Calculated properties

AuGaSe2 (P3m1), on the lattice of AuScSe2 | PBE+D3(BJ) | D(E) averaged from about 0.2 eV below to about 0.2 eV above EF: 0.266 states/eV per atom
ordered HgS0.5Se0.5 (No. 8), -1.2% isotropic strain within the (001) plane | LDA | mean atomic volume: 26.2 Å3/atom
Cu2S (No. 141), +1.5% isotropic strain within the (001) plane | PBEsol | D(E) averaged from about 0.2 eV below to about 0.2 eV above EF: 0.073 states/eV per atom | total energy per atom referenced to zero strain: 1.482 meV/atom | direction-averaged in-plane stress σip (positive for tension): 1.099 GPa
ordered Cd0.25Zn0.75Te (No. 38) | PBE | longest Zn bond length in the first coordination shell: 2.714 angstrom
MnAg (No. 221) | PBE (remark: not the ground state) | D(E) averaged from about 0.2 eV below to about 0.2 eV above EF: 0.569 states/eV per atom | average vF: 6.437 10⁵ m/s | DOS spin polarization near EF: -43.51 % | maximum local spin moment: 4.140 μB
Mo2Cr2CN3 (No. 156) | PBEsol | mean atomic volume: 9.0 Å3/atom
Au3Ag5 (No. 6) | SevenNet-0 (machine-learned potential) | formation energy per atom: -0.03 eV/atom
Hf3ScTi4Si8 (No. 6), +2.4% isotropic strain within the (001) plane | PBEsol | mean atomic volume: 16.3 Å3/atom
Zn4InScO7 (No. 194), +3% isotropic strain within the (0001) plane | r²SCAN (remark: doubtful) | total energy per atom referenced to zero strain: 19.21 meV/atom
In2GaSb3 (Imm2), +1.6% uniaxial strain along [010], other dimensions held | PBEsol | total energy per atom referenced to zero strain: 1.593 meV/atom | uniaxial stress (tension positive): 1.286 GPa
Li2TiMoO6 (No. 25) | PET-OMat-S (machine-learned potential) | mean atomic volume: 12.4 Å3/atom
GaN, -0.75% isotropic strain within the (0001) plane | vdW-DF2 | lowest zone-center optical phonon frequency (negative if imaginary): 136.3 cm-1
MoTi2NbN4 (No. 10) | LDA | D(E) averaged from about 0.2 eV below to about 0.2 eV above EF: 0.460 states/eV per atom
CoNiGe4 (P4/nmm) | WC (remark: doubtful: it includes the strain energy of another functional's geometry) | formation energy per atom: -0.22 eV/atom
As8Se9 (No. 166) | PBE+D3(BJ) | mean atomic volume: 22.1 Å3/atom
SrPbTi2O6 (No. 123), +0.75% isotropic strain within the (001) plane | mBJ | theoretical E_gap: 2.81 eV [experimental value: Pb0.5Sr0.5TiO3 (alloy): optical gap = 3.55 eV (film)]
AlBN2 (No. 8), -0.8% isotropic strain within the (100) plane | GW (G0W0 from PBE) | theoretical lowest direct band-gap energy E_dir: 5.039 eV
Sn3SiGe5C9 (No. 157) | PBEsol | theoretical lowest direct band-gap energy E_dir: 1.810 eV
ordered Hg0.5Zn0.5S (No. 8), (010)-plane biaxial strain: +1.5%, cell clamped out of plane | PBE0@PBE | theoretical lowest direct band-gap energy E_dir: 1.989 eV
Ba2InSbSe5 (No. 36) | MACE-MPA-0 (machine-learned potential) | formation energy per atom: -1.19 eV/atom
Li6PAs (P-6m2), +3% biaxial strain in the (10-10) plane | PBE | reciprocal of the direction-averaged inverse hole effective mass: 0.460 m_e | total energy per atom referenced to zero strain: 7.625 meV/atom | direction-averaged in-plane stress σip (positive for tension): 2.492 GPa
Os (No. 194) | LAK | mean atomic volume: 14.3 Å3/atom [experimental value: volume = 13.98 Å³/atom (diffraction)]
rock-salt TiC (Fm-3m), +1.5% biaxial strain in the (001) plane | PBEsol | D(E) averaged from about 0.2 eV below to about 0.2 eV above EF: 0.152 states/eV per atom | average vF: 5.597 10⁵ m/s | total energy per atom referenced to zero strain: 7.933 meV/atom | direction-averaged in-plane stress σip (positive for tension): 8.483 GPa
GaAlB2N4 (No. 38) | GW (G0W0 from PBE) | theoretical E_gap: 4.39 eV